Calculated properties

ZrS2, neutral S-on-Zr antisite in a sheet, 36-atom cell; GGA-PBE (remark: doubtful); ionization potential: 6.34 eV
TiCo (P4/mmm, No. 123); PET-OMat-S (machine-learned potential); shear modulus (Hill average): 61.85 GPa; Young's modulus (Hill average): 162.7 GPa; Poisson's ratio (Hill average): 0.315; longitudinal speed of sound in a polycrystal: 5.856 km/s; transverse speed of sound in a polycrystal: 3.042 km/s; elastic Debye temperature: 428.1 K [lab value: TiCo (Pm-3m): shear modulus 54 GPa, Young's modulus 143 GPa, Debye temperature 400 K (from elastic constants, quoted from Siethoff)]
Ti (titanium) (Fm-3m, No. 225), (110) face, 11.5 Å film; GGA-PBEsol; surface energy: 2.08 J/m2 [lab value: Ti (phase not stated): mean surface energy 1.69 J/m² (solid-vapor, at the melting point)]
rutile vanadium dioxide, (100) face, 9.2 Å film; GGA-PBE; mean distance to the nearest neighbour: 1.840 Å; distance between the film's outermost nuclei: 8.838 Å; shortest distance between two atoms: 1.753 Å
CsRbNa4B2O6 (Pmm2, No. 25); GGA-PBE; density: 3.457 g/cm³; mean distance to the nearest neighbour: 1.899 Å; lattice constant a: 5.801 Å; lattice constant b: 6.265 Å; lattice constant c: 5.657 Å; mean distance from Cs to its 24 nearest neighbours: 3.353 Å
NiAuSn8 (C222, No. 21); PET-OMat-S (machine-learned potential) (remark: without LO-TO splitting); highest zone-center phonon: 167 cm-1
monoclinic cobalt monogermanide; GGA-PBE; shortest distance between two atoms: 2.379 Å
InGa5Te6 (Cm, No. 8), two-dimensional crystal, 1 layer; HSE; electron affinity: 3.32 eV
Zn5SeTe4 (I-4), (100) surface, 14.2 Å film; GGA-PBEsol; surface energy: 0.63 J/m2
TaWS2Se2 (P3m1), As substituting for S (next to 3 Ta), 1 in 8; PBE+D3(BJ); substitution energy: 2.30 eV
HfSiO4 (hafnium silicate) (F-43m, No. 216), (110) face, 11.7 Å film; GGA-PBE; surface energy: 1.50 J/m2
Ti4CN (C2/m, No. 12), (100) face, 8.9 Å film; DFT-LDA; density of states within about 0.2 eV of the Fermi level: 0.881 states/eV per atom
Y6InAlN8 (C2/m, No. 12), neutral V_Y center (site 3 of 3), 32-atom cell; GGA-PBEsol (remark: doubtful: the moment doesn't fit the electron count, so bands are partly filled on this k-mesh); net spin moment of the cell: 1.675 μB; largest spin moment on one atom: 0.174 μB
Ni8MgMn3Sn4 (Pm-3m, No. 221); SevenNet-0 (machine-learned potential); volume: 14.0 Å³/atom
Hf2Ni2PbSi (P-4m2, No. 115); GGA-PBE; volume: 18.0 Å³/atom
HfTaMoNb2C5 (Imm2, No. 44); PW91; formation energy: -0.61 eV/atom